Calculated properties

Task: estimate the HSE06 result for cubic Ca3NH3 [Pm-3m].
Answer: theoretical energy gap 2.13 eV

Task: estimate the r2SCAN result for defect chalcopyrite CdAl2Se4 [I-4].
Answer: theoretical energy gap 2.65 eV
In the lab, CdAl2Se4 (I-4) shows a band gap of 3.08 eV (13 K, optical energy gap).

Q: What does HSE06 give for rhombohedral CsBrO3 [R3m]?
A: The theoretical energy gap is 5.93 eV.

Q: What does HSE06 give for trigonal Na2S2O6 [P321]?
A: The theoretical energy gap is 7.06 eV.

Q: What does HSE06 give for tetragonal MoOCl4 [I4]?
A: The theoretical energy gap is 2.24 eV.

Q: What does HSE06 give for trigonal MgBe2P2 [P-3m1]?
A: The theoretical energy gap is 1.30 eV.

Q: What does HSE06 give for tetragonal Rb2UHfO6 [P4/mmm]?
A: The theoretical energy gap is 3.38 eV.

Q: What does r2SCAN+rVV10 give for monoclinic LiClF2 [C2/m]?
A: The theoretical energy gap is 2.33 eV.